When LiBO2 (P41212) is calculated with HSE06, the calculated minimum direct energy gap is 9.64 eV. In the lab, LiBO2 (P21/c) shows an optical gap of 7.56 eV (vacuum-UV transmission cutoff).
We ran HSE06+D3 on Ge2PoI2 (R-3m) and found that its calculated minimum direct energy gap is 1.34 eV and its density is 6.43 g/cm3.
When Ba2PdTiO6 (Fm-3m) is calculated with HSE06, the calculated minimum direct energy gap is 2.14 eV.
When SiTeSe (Cc) is calculated with HSE06, the calculated minimum direct energy gap is 2.63 eV.
We ran r2SCAN+rVV10 on chalcopyrite LiInTe2 and found that its calculated minimum direct energy gap is 1.93 eV. In the lab, it shows a band gap of 1.5 eV (tetragonal, direct).
We ran HSE06 on RbNaSeO3 (P-3m1) and found that its calculated minimum direct energy gap is 5.85 eV.
When NbNBr2 (P4bm) is calculated with r2SCAN+rVV10, the calculated minimum direct energy gap is 0.49 eV.
We ran HSE06 on MgF2 (Pa-3) and found that its calculated minimum direct energy gap is 9.39 eV. As measured, MgF2 (P42/mnm) has a band gap of 12.0 eV.
When In3AsS3 (Amm2) is calculated with HSE06, the calculated minimum direct energy gap is 1.51 eV.
When Hg3(AsO4)2 (P21/c) is calculated with HSE06, the calculated minimum direct energy gap is 2.77 eV.
When LiAlTe2 (Pmc21) is calculated with r2SCAN+D4, the calculated minimum direct energy gap is 2.11 eV.
When Ag2IrNbS4 (R3m) is calculated with HSE06, the calculated minimum direct energy gap is 1.50 eV.
When NaInS2 (I-42d) is calculated with r2SCAN, the calculated minimum direct energy gap is 2.49 eV.
When Na4SrBi2 (R-3m) is calculated with HSE06, the calculated minimum direct energy gap is 0.49 eV.
When Sb3AsO6 (P1) is calculated with HSE06, the calculated minimum direct energy gap is 4.25 eV.
When Rb2Ga2As2O7 (P-3m1) is calculated with HSE06, the calculated minimum direct energy gap is 5.59 eV.